DFT results

With PBEsol, we obtain for C12H30I4N2 (C2/m) (at 6 GPa) (remark: without LO-TO splitting) a maximum zone-center phonon frequency (no LO-TO splitting) of 3103 1/cm. In experiments on C12H30I4N2 (C2/m) at ambient pressure, the highest zone-centre phonon is 3011 cm⁻¹ (ATR infrared).

Calculations on tetragonal NbSnAs (P4/nmm, No. 129) with PBEsol (remark: without LO-TO splitting) yield a maximum zone-center phonon frequency (no LO-TO splitting) of 265 1/cm.

With MACE-MPA-0 (machine-learned potential), we obtain for tetragonal Cs2SnCl3Br (I4mm, No. 107) (remark: without LO-TO splitting) a maximum zone-center phonon frequency (no LO-TO splitting) of 159 1/cm.

Calculations on rhombohedral Ga3AlAs3Sb (R3m, No. 160) with GFN1-xTB (tight binding) (remark: without LO-TO splitting) yield a maximum zone-center phonon frequency (no LO-TO splitting) of 312 1/cm.

Calculations on hexagonal Na3LiGa4C4 (P-6m2, No. 187) with PET-OMAD-S (machine-learned potential) (remark: without LO-TO splitting) yield a maximum zone-center phonon frequency (no LO-TO splitting) of 726 1/cm.

With SevenNet-l3i5 (machine-learned potential), we obtain for Ac2SeTeBr2 (P-3m1) (remark: without LO-TO splitting) a maximum zone-center phonon frequency (no LO-TO splitting) of 163 1/cm.

Calculations on YAuO2 (P63/mmc) (+1% biaxial strain in the (0001) plane) with PBEsol (remark: without LO-TO splitting) yield a maximum zone-center phonon frequency (no LO-TO splitting) of 682 1/cm.

With PET-OMat-S (machine-learned potential), we obtain for tetragonal NbCo4Al5 (P4/mmm, No. 123) (remark: without LO-TO splitting) a maximum zone-center phonon frequency (no LO-TO splitting) of 391 1/cm.

Calculations on rhombohedral Hg4Cd3Se2Te5 (R3m, No. 160) with Stillinger-Weber (force field) (remark: without LO-TO splitting) yield a maximum zone-center phonon frequency (no LO-TO splitting) of 236 1/cm.

Calculations on trigonal Ag2ClI (P3m1, No. 156) with GFN1-xTB (tight binding) (remark: without LO-TO splitting) yield a maximum zone-center phonon frequency (no LO-TO splitting) of 191 1/cm.

Calculations on hexagonal Cu2InGaO4 (P-6m2, No. 187) with MACE-MPA-0 (machine-learned potential) (remark: without LO-TO splitting) yield a maximum zone-center phonon frequency (no LO-TO splitting) of 656 1/cm.

With SevenNet-0 (machine-learned potential), we obtain for TaW6Cu (P4/mmm) (remark: without LO-TO splitting) a maximum zone-center phonon frequency (no LO-TO splitting) of 184 1/cm.

With HSE06, we obtain for PtPdGeSi (P4mm) (remark: without LO-TO splitting) a maximum zone-center phonon frequency (no LO-TO splitting) of 330 1/cm.

Calculations on hexagonal BaAu2Si (P63/mmc, No. 194) with MACE-MPA-0 (machine-learned potential) (remark: without LO-TO splitting) yield a maximum zone-center phonon frequency (no LO-TO splitting) of 177 1/cm.

With PBEsol, we obtain for PuSi3 (Pm-3m) (remark: not the ground state; without LO-TO splitting) a maximum zone-center phonon frequency (no LO-TO splitting) of 298 1/cm.

With r²SCAN, we obtain for monoclinic SiO2 (P21/c, No. 14) (remark: without LO-TO splitting) a maximum zone-center phonon frequency (no LO-TO splitting) of 1265 1/cm. Experimentally, SiO2 (P42/mnm) has a highest zone-centre phonon of 966.2 cm⁻¹ (Raman).

Calculations on trigonal Cd3Mg3SSe5 (P3m1, No. 156) with PET-OMat-S+D3(BJ) (machine-learned potential) (remark: without LO-TO splitting) yield a maximum zone-center phonon frequency (no LO-TO splitting) of 320 1/cm.

With MACE-MPA-0 (machine-learned potential), we obtain for tetragonal Rb2MnI4 (I4/mmm, No. 139) (remark: not the ground state; without LO-TO splitting) a maximum zone-center phonon frequency (no LO-TO splitting) of 105 1/cm.

With PBEsol, we obtain for rhombohedral BeCd6Te7 (R3, No. 146) (remark: without LO-TO splitting) a maximum zone-center phonon frequency (no LO-TO splitting) of 419 1/cm.

Calculations on α-As with r2SCAN+D3(BJ) (remark: without LO-TO splitting) yield a maximum zone-center phonon frequency (no LO-TO splitting) of 259 1/cm. In the lab, As (R-3m) shows a highest zone-centre phonon of 257 cm⁻¹ (A1g mode, crystalline arsenic, Raman).

Calculations on rhombohedral SrSc2FeO6 (R-3, No. 148) with PET-OMat-S (machine-learned potential) (remark: without LO-TO splitting) yield a maximum zone-center phonon frequency (no LO-TO splitting) of 574 1/cm.

Calculations on tetragonal Pt4Ni4Ga (I4/mmm, No. 139) with MACE-MPA-0 (machine-learned potential) (remark: without LO-TO splitting) yield a maximum zone-center phonon frequency (no LO-TO splitting) of 224 1/cm.

Calculations on tetragonal AuCd2InSe4 (I-42m, No. 121) with PET-OMAD-S+D3(BJ) (machine-learned potential) (remark: without LO-TO splitting) yield a maximum zone-center phonon frequency (no LO-TO splitting) of 210 1/cm.

With PBEsol, we obtain for tetragonal MgPd5Cd2 (I4/mmm, No. 139) (remark: without LO-TO splitting) a maximum zone-center phonon frequency (no LO-TO splitting) of 272 1/cm.